* Pt1 Si2 Y3 Zn3 (space group P-62m): DFT (PBEsol) mean density of states in a window of roughly ±0.2 eV centred on EF 0.412 states/eV per atom, G_Hill 55.24 GPa, Young's modulus E in the Hill approximation 139.9 GPa, elastic stiffness c11 151.2 GPa, elastic stiffness c12 46.08 GPa, elastic stiffness c13 89.97 GPa
* Fe5 Sn1 (space group P-3m1), (10-10)-oriented surface, 10.6 Å thick film: PET-OMat-S (machine-learned potential) γ_surf 2.0 J m⁻²
* 3C-SiC (space group F-43m), vanadium atom occupying a Si lattice site, 3.7% V-doped: DFT-LDA (remark: doubtful: the moment doesn't fit the electron count, so bands are partly filled on this k-mesh) total magnetic moment per cell 0.564 Bohr magnetons, largest single-site spin moment (m_max) 0.563 Bohr magnetons
* Cd1 Mg6 S8 Zn1 (space group P4/mmm), neutral Mg vacancy (site 2 of 3), 32-atom supercell: RS-DDH (remark: doubtful: the moment doesn't fit the electron count, so bands are partly filled on this k-mesh) computed widest band gap in the vicinity of the Fermi level 0.895 eV, computed gap between the highest occupied and lowest unoccupied levels 0.000 eV, total magnetic moment per cell 1.003 Bohr magnetons, largest single-site spin moment (m_max) 0.098 Bohr magnetons
* Al4 In2 P5 Sb1 (space group P3m1), neutral Al vacancy (site 4 of 4), 36-atom supercell: DFT (PBEsol) (remark: doubtful: the moment doesn't fit the electron count, so bands are partly filled on this k-mesh) total magnetic moment per cell 1.203 Bohr magnetons, largest single-site spin moment (m_max) 0.141 Bohr magnetons
* Cd1 S4 Zn3 (space group Cm), (010)-oriented surface, 5.8 Å thick film: hybrid DFT (HSE06) computed band gap 3.5 eV [expt.: Cd0.25Zn0.75S (alloy, P63mc): band gap 3.2 eV (film, optical absorption)]
* Mn1 Pt2 Ta1 (space group P4/mmm), Hf atom occupying a Ta lattice site, 1 of 8 replaced: DFT (PBEsol) (remark: doubtful: the average over energy may be far from the value at the Fermi level itself, and can even change the other way) mean density of states in a window of roughly ±0.4 eV centred on EF 0.476 states/eV per atom, spin polarization P close to the Fermi level -42.68 %
* Hf1 Ni1 Si2 Ta1 (space group C2/m), (010)-oriented surface, 7.6 Å thick film: r2SCAN+rVV10 E_vac − EF 4.5 eV